With Eliashberg theory (on r2SCAN's linear response, with PBEsol's spin-orbit correction), we obtain for Ta3Mo (Fm-3m) (spin-orbit: if heavy) an isotropic Eliashberg T_c of 3.9 K, a r2SCAN superconducting critical temperature from the anisotropic Eliashberg equations with any spin–orbit coupling (SOC) correction applied of 4.0 K, an electron-phonon coupling strength of 0.69, a logarithmic average phonon frequency ω_log in r2SCAN, including any spin-orbit correction of 14.3 meV, a r2SCAN electronic specific heat coefficient γ, including any spin-orbit correction of 16.54 mJ/(mol K²) and a clean-limit London penetration depth of 31 nm.
With HSE06, we obtain for Y2O2(O2) (P-3m1) a cell volume per atom of 13.5 Å3/atom. In the lab, Y2O2(O2) (P21/c) shows a volume of 17.16 Å³/atom (diffraction).
With r2SCANh, we obtain for BaTe3 (P-421m) an E_f of -1.10 eV per atom.
Calculations on Bi3AsTe6 (R3m) with strained cells' levels (r2SCAN, without spin-orbit coupling) yield a deformation potential constant E_1 for electrons of 4.3 eV.